First-principles data

compound & symmetry & case & observed & method & remark & result \\
\hline
orthorhombic indium chloride (InCl) & Cmcm & +1.5% biaxial strain parallel to (001), zero out-of-plane strain & - & r²SCAN & - & energy relative to the unstrained cell 1.152 meV/atom; mean in-plane stress, positive in tension 0.399 GPa \\
orthorhombic Hg₃S₂Se & Cmc2₁ & - & - & Stillinger-Weber (force field) & - & volume 26 Å³ per atom \\
La3Ga2 & I4/mmm & -3% biaxial strain in the (001) plane & - & PBEsol & without LO-TO splitting & top optical phonon 141 cm⁻¹ \\
trigonal barium calcium iron selenide (Ba₃CaFe₂Se₉) & P3m1 & - & - & HSE06 & not the ground state & volume 28 Å³ per atom \\
triclinic mercury gallium iodide (HgGaI₄) & P1̄ & - & - & PBEsol+D3(BJ) & doubtful: it includes the strain energy of another functional's geometry & energy of formation -0.8 eV per atom \\
trigonal zinc magnesium oxide (Zn₂MgO₃) & P3̄m1 & - & - & r²SCAN & - & volume 10 Å³ per atom \\
NaIn2I3 & Immm & -1.5% biaxial strain in the (010) plane & - & PBEsol & - & energy relative to the unstrained cell 2.776 meV/atom; mean in-plane stress, positive in tension -0.789 GPa \\
Ta2V4CN2 & C2 & - & - & PBEsol+DMFT & - & largest lasting moment of a d shell in the paramagnet 0.168 μB; largest instantaneous moment of a d shell 1.816 μB; mass enhancement of the quasiparticles 1.241 \\
cubic TaWNbRu intermetallic & F4̄3m & - & - & PET-OMAD-S (machine-learned potential) & - & energy of formation -0.1 eV per atom \\
tetragonal BaCa₂LaAu intermetallic & P4/mmm & - & - & PBEsol & - & volume 40 Å³ per atom \\
cubic ZrCoZnIn intermetallic & F4̄3m & - & - & HSE06 & - & calculated smallest direct gap 1.133 eV \\
monoclinic lanthanum tantalum niobium oxide (La₂TaNbO₈) & Cm & - & - & LDA & doubtful: it includes the strain energy of another functional's geometry & energy of mixing from LaTaO4 and LaNbO4 in the Cmc21 structure 0.273 meV/atom \\
B20 RhGe & - & - & RhGe (Pnma): formation enthalpy = -110 kJ/mol (by direct synthesis calorimetry) & r²SCAN & - & energy of formation -0.5 eV per atom \\
tetragonal Au₂InZn₃ intermetallic & P4̄m2 & - & - & LDA & doubtful & density of states within about 0.2 eV of the Fermi level 0.305 states/eV per atom \\
Ag2HgSiTe2Se2 & Pc & - & - & r²SCAN & - & volume 29 Å³ per atom \\
cubic IrCu₂Al intermetallic & F4̄3m & - & - & HSE12s & - & elastic constant C44 107.0 GPa; Poisson's ratio (Hill average) 0.410 \\
monoclinic cadmium mercury tin selenide (CdHgSn₂Se₂) & Pm & - & - & PBEsol & - & volume 26 Å³ per atom \\
orthorhombic yttrium nickel germanide (YNi₄Ge) & Cmmm & - & - & HSEsol & - & calculated band gap 0.0 eV \\
Mo & - & -1.6% isotropic strain within the (110) plane & unstrained Mo (Im-3m): band gap = 0 eV (a metal, no gap) & HSE06 & - & calculated band gap 0.0 eV \\
tetragonal titanium tantalum niobium carbide (Ti₂TaNbC₄) & P4mm & - & - & LDA & - & density of states within about 0.2 eV of the Fermi level 0.265 states/eV per atom \\
orthorhombic Ga₃AlPAs₃ & Pmm2 & +1.5% isotropic strain within the (001) plane & - & revM06 & - & calculated band gap 3.1 eV \\
cubic Be₄Se₃O & P4̄3m & constrained to the Be₄S₃O lattice & - & r2SCAN0+SOC & - & calculated band gap 3.3 eV \\
monoclinic Ge₅C & P2₁ & uniaxially strained by +4.5% along [010] & - & PBEsol & - & lowest optical phonon at the zone centre (negative if imaginary) 51.60 cm⁻¹ \\
FeNiP & P-62m & +3.6% shear strain between [11-20] and [0001] & - & r2SCAN+rVV10 & - & calculated band gap 0.0 eV \\